Simulation summary

- o-hafnium oxide [Pca21, orthorhombic], +1% uniaxial strain along [100]: HSE06@PBE theoretical direct band gap 6.506 eV; vs measured: unstrained HfO2 (monoclinic, P21/c): smallest direct gap = 5.61 eV (powder, 300 K, diffuse reflectance)
- wurtzite silicon carbide, -1.2% biaxial strain in the (10-10) plane: GFN1-xTB (tight binding) theoretical direct band gap 4.247 eV; vs measured: unstrained SiC (cubic, F-43m): smallest direct gap = 6.0 eV (300 K)
- orthorhombic SnPbSi2O8 [Imm2, orthorhombic]: mBJ theoretical direct band gap 2.468 eV
- tetragonal lead titanate [P4mm, tetragonal], +1% uniaxial strain along [001]: GW (G0W0@PBE) theoretical direct band gap 3.976 eV